Q: What does SCAN give for V_Nb⁰ (next to 2 C and 4 N) in TiNb4CN4 (C2/m, No. 12) (30 atoms per supercell)?
A: The N(E) within ~0.4 eV of EF is 0.363 states/eV per atom.

Q: What does r2SCAN+D3(BJ) give for a 2D slab of 1T-HfS2 (1-layer)?
A: The electron affinity (EA) is 5.0 eV.

Task: estimate the PBEsol result for the (11-20) surface of CdHgSTe (P3m1) (8.7 Å film).
Answer: ionisation energy 5.5 eV

Task: estimate the PET-OMAD-S (machine-learned potential) result for N_S in sphalerite (ZnS) (substitution level 1/16).
Answer: substitution energy 2.5 eV

Q: What does PBE+D3(BJ) give for Ga4AlP3As2 (Cm, No. 8)?
A: The calculated max. energy gap near EF is 1.107 eV and the calculated energy gap between occupied and unoccupied states is 1.107 eV.

Task: estimate the LDA result for the (0 1 0) surface plane of monoclinic ZrO2 (t_film = 5.2 Å).
Answer: calculated lowest direct bandgap 2.260 eV
In the lab, bulk ZrO2 (monoclinic, P21/c) shows a smallest direct gap of 5.3 eV (electron energy loss spectroscopy).

Q: What does PET-OMat-S (machine-learned potential) give for the (0 1 0) surface plane of Y3Ru (Pnma, No. 62) (t_film = 13.6 Å)?
A: The surface formation energy is 0.8 J m-2.

Task: estimate the PBEsol result for the (010) surface of CoNiGeSi (Pmc21) (17.5 Å film).
Answer: nearest-neighbor distance averaged over all atoms 2.271 angstrom, separation of the film's two opposite outermost atomic planes 16.15 angstrom and smallest interatomic separation 2.218 angstrom